Calculated properties

| Compound | Symmetry | Functional | Volume per atom [Å³/atom] | expt. |
|---|---|---|---|---|
| hexagonal Y₁₀PdCd₃ | P6₃/mmc, hexagonal | r2SCAN | 28.8 | - |
| BaSr2Au2 | P4/mbm | r2SCAN | 33.6 | - |
| tetragonal Zr₅Fe₄Zn | P4/mmm, tetragonal | r2SCAN | 16.7 | - |
| rhombohedral Pd₄As₃Se₅ | R3, rhombohedral | r2SCAN | 19.6 | - |
| monoclinic Ba₂YNpS₆ | P2₁/c, monoclinic | r2SCAN+rVV10 | 27.1 | - |
| monoclinic C₇H₁₇Br₂MnNO₄ | P2₁, monoclinic | r2SCAN+rVV10 | 9.7 | - |
| CaScTiPt2 | I-4m2 | r2SCAN | 21.2 | - |
| hexagonal Sc₃Pd₂Al₃ | P-62m, hexagonal | r2SCAN | 18.5 | - |
| triclinic C₇H₇N₃O₆ | P-1, triclinic | r2SCAN+rVV10 | 9.3 | volume 9.99 Å³/atom (293 K, diffraction) |
| KNaNpBr6 | P-31c | r2SCAN+U | 37.2 | - |
| Ca2Pt2ZnSn3 | Cm | r2SCAN | 21.8 | - |
| triclinic Li₄MnF₇ | P-1, triclinic | r2SCAN+U | 9.7 | - |
| NaAt | Fm-3m | r2SCAN+rVV10 | 35.7 | - |
| K2NaScF6 | I4/m | r2SCAN | 14.9 | K2NaScF6 (Fm-3m): volume 15.20 Å³/atom (diffraction) |
| trigonal Cs₃AcV₂S₈ | P-3m1, trigonal | r2SCAN+rVV10 | 32.6 | - |
| monoclinic BSeF | P2₁/m, monoclinic | r2SCAN+rVV10 | 16.6 | - |